{"compound": "Mg₂Si", "space_group": "Fm3̄m, cubic", "method": "vdW-DF2", "bulk elastic modulus [GPa]": 50, "experimental value": "bulk modulus 57 GPa"}
{"compound": "rocksalt CrN", "method": "vdW-DF2", "bulk elastic modulus [GPa]": 217, "experimental value": "bulk modulus 257 GPa (powder, 300 K, synchrotron X-ray diffraction in a large-volume press)"}
{"compound": "cubic ZrN", "method": "r2SCAN+D3", "bulk elastic modulus [GPa]": 271, "experimental value": "bulk modulus 248 GPa"}
{"compound": "calcite CaCO3", "space_group": "R-3c", "method": "r2SCAN+rVV10, Reuss's bound, as under hydrostatic pressure", "bulk elastic modulus [GPa]": 82, "experimental value": "bulk modulus 73.3 GPa (calcite, 298 K)"}
{"compound": "Sr(NO₃)₂", "space_group": "Pa3̄, cubic", "method": "r2SCANh", "bulk elastic modulus [GPa]": 37, "experimental value": "bulk modulus 33.7 GPa (at 293 K)"}
{"compound": "Bi2MnTe4", "space_group": "R-3m", "method": "DFT (LDA)", "bulk elastic modulus [GPa]": 42}
{"compound": "kagome metal CsTi₃Bi₅", "method": "SCAN", "bulk elastic modulus [GPa]": 26}
{"compound": "siderite (FeCO₃)", "method": "r2SCANh", "bulk elastic modulus [GPa]": 128, "experimental value": "bulk modulus 123.7 GPa (siderite)"}
{"compound": "MnAl2O4 spinel", "space_group": "Fd-3m", "method": "r2SCAN+rVV10", "bulk elastic modulus [GPa]": 203, "experimental value": "bulk modulus 200 GPa (single crystal, Brillouin scattering)"}
{"compound": "CrOCl", "space_group": "Pmmn, orthorhombic", "method": "DFT (r2SCAN)", "bulk elastic modulus [GPa]": 37, "experimental value": "bulk modulus 29 GPa (orthorhombic FeOCl-type layered ambient phase, single crystal, single-crystal x-ray diffraction in diamond anvil cell)"}
{"compound": "sillenite Bi₁₂TiO₂₀", "method": "LAK", "bulk elastic modulus [GPa]": 57}
{"compound": "Ca2CuO3", "space_group": "Immm", "method": "PBE+D3", "bulk elastic modulus [GPa]": 119}
{"compound": "perovskite YTiO3", "space_group": "Pnma", "method": "B3LYP", "bulk elastic modulus [GPa]": 171, "experimental value": "bulk modulus 163 GPa (GdFeO3-type perovskite, isothermal, from high-pressure compression)"}
{"compound": "alpha-Li₂IrO₃", "space_group": "C2/m, monoclinic", "method": "B3LYP", "bulk elastic modulus [GPa]": 125, "experimental value": "bulk modulus 106 GPa (single crystal, synchrotron single-crystal XRD to 3.8 GPa)"}
{"compound": "α-CsCl", "space_group": "Pm3̄m, cubic", "method": "DFT (r2SCAN)", "bulk elastic modulus [GPa]": 18, "experimental value": "bulk modulus 18.2 GPa (295 K, average of room-temperature measurements in Landolt-Börnstein)"}
{"compound": "La3S4", "space_group": "I-43d", "method": "DFT (LDA)", "bulk elastic modulus [GPa]": 92, "experimental value": "bulk modulus 71.3 GPa (experimental value quoted in Table 1)"}